Calculated properties

When GeIr<sub>2</sub>Pt<sub>2</sub>Si<sub>3</sub> (space group Pm) is calculated with r2SCAN, the DOS near E<sub>F</sub> (about ±0.4 eV) is 0.146 states/eV per atom.
When Ir<sub>3</sub>RuSi<sub>8</sub> (space group Cmmm) is calculated with PW91, the calculated E<sub>gap</sub> is 0.0 eV.
We ran HSE06@PBE on a 2D sheet of MoTe<sub>4</sub>W (space group Pmma) (2 layers) and found that its E<sub>vac</sub> − E<sub>VBM</sub> is 4.8 eV.
When a neutral V<sub>Pd</sub> center in Lu<sub>2</sub>PbPd<sub>2</sub> (space group P4/mbm) (30-atom cell) is calculated with PBEsol, the DOS near E<sub>F</sub> (about ±0.4 eV) is 0.533 states/eV per atom.
We ran PET-OMat-S (machine-learned potential) on Bh-ordered CoPt and found that its enthalpy of formation is 0.0 eV/atom. Experimentally, CoPt (P4/mmm) has a formation enthalpy of -25 kJ/mol (thermochemical compilation).
We ran SevenNet-0 (machine-learned potential) on ZrSnSiGeO8 (space group Pmmm) and found that its Voigt–Reuss–Hill shear modulus is 96.32 GPa, its aggregate Young's modulus Y (VRH) is 250.1 GPa, its maximum zone-centre vibrational frequency of the computational cell is 849.2 cm⁻¹, its Poisson's ratio ν<sub>H</sub> in the Hill approximation is 0.298, its v<sub>L</sub> (polycrystal) is 7.796 km/s and its transverse acoustic velocity v<sub>T</sub> in polycrystalline form is 4.179 km/s.
We ran PW91 on Hf substituting for Ti (site 1 of 3) in ZrTiN2 (space group Pm) (1 in 6) and found that its DOS near E<sub>F</sub> (about ±0.4 eV) is 0.408 states/eV per atom.
When a neutral V<sub>Zn</sub> center in MgO<sub>4</sub>SiZn (space group Imma) (28-atom cell, from the pure elements) is calculated with PBEsol, the defect formation energy is 5.0 eV.
We ran PBEsol on ZrTiNi8As4 (space group Cmmm) and found that its calculated E<sub>gap</sub> is 0.0 eV.
When a Ni<sub>Co</sub> center (12-fold site) in Co<sub>2</sub>Si<sub>2</sub>VW (space group Pmc2<sub>1</sub>) (25% Ni) is calculated with PBEsol, the DOS near E<sub>F</sub> (about ±0.4 eV) is 0.726 states/eV per atom.
When the (10-10) surface of TaN (space group P-62m) (16.5 Å film) is calculated with PBE (remark: doubtful: it includes the strain energy of another functional's geometry), the E<sub>surf</sub> is 2.9 J/m2.
When S<sub>2</sub>Se (space group C2) is calculated with optB88-vdW, the mixing energy relative to Se and S in the P3121 structure is 22.11 meV atom⁻¹.
We ran optB86b-vdW on FeSi-type CoGe(001) (7.0 Å film) (remark: doubtful: it includes the strain energy of another functional's geometry) and found that its E<sub>surf</sub> is 1.6 J/m2.
When CuSnO2 (space group P4mm) is calculated with PBE+D3(BJ), the cell volume per atom is 15 Å^3/atom.
When O<sub>4</sub>SiSn (space group P-42<sub>1</sub>m) is calculated with r2SCAN, the cell volume per atom is 10 Å^3/atom.
We ran PBEsol on an Al<sub>Ge</sub> center (site 6 of 7) in CGe<sub>7</sub> (space group Cm) (14.3% Al) (remark: doubtful) and found that its DOS near E<sub>F</sub> (about ±0.4 eV) is 0.137 states/eV per atom.
We ran r2SCAN on the (111) surface of AuIn2 (space group Fm-3m) (11.3 Å film) and found that its vacuum work function is 4.2 eV.
We ran PBE on ilmenite NiO<sub>3</sub>Ti(0001) (9.2 Å film) and found that its E<sub>vac</sub> − E<sub>VBM</sub> is 5.3 eV.
We ran r2SCAN on AsIn<sub>2</sub>P(11-20) (space group R3m) (10.6 Å film) and found that its E<sub>surf</sub> is 0.6 J/m2.
When CoCuSi<sub>2</sub> (space group Pmc2<sub>1</sub>) is calculated with PET-OMat-S (machine-learned potential) (remark: doubtful: it relaxed to a cell whose proportions differ from the given one's by over 8%; without LO-TO splitting), the ω<sub>max</sub>(Γ) is 401 cm⁻¹.
We ran PBEsol on Cd substituting for Zn in Ta6NiZn (space group Pm-3) (1 in 4) and found that its lattice constant a is 5.094 Å, its average nearest-neighbor distance at the 12-coordinate dopant site is 2.916 Å and its volume change per atom is 0.972 %.
We ran HSE06 on AsGaIn<sub>2</sub>Sb<sub>2</sub> (space group Imm2) (remark: doubtful: the step to a band edge, which was taken from another method's bands, may not hold here) and found that its calculated E<sub>gap</sub> is 0.0 eV.
We ran PBEsol on TaNbN (space group P4/nmm) and found that its DOS near E<sub>F</sub> (about ±0.2 eV) is 0.539 states/eV per atom.
We ran PBEsol on Ga5AlPN2As3 (space group Pm) and found that its Voigt–Reuss–Hill shear modulus is 46.70 GPa, its aggregate Young's modulus Y (VRH) is 119.6 GPa, its maximum zone-centre vibrational frequency of the computational cell is 513.1 cm⁻¹, its mixing enthalpy with respect to Pm Ga<sub>5</sub>AlP<sub>3</sub>As<sub>3</sub> and Pm Ga<sub>5</sub>AlN<sub>3</sub>As<sub>3</sub> is 67.33 meV atom⁻¹, its Poisson's ratio ν<sub>H</sub> in the Hill approximation is 0.281 and its Vickers hardness (empirical model) is 7.052 GPa.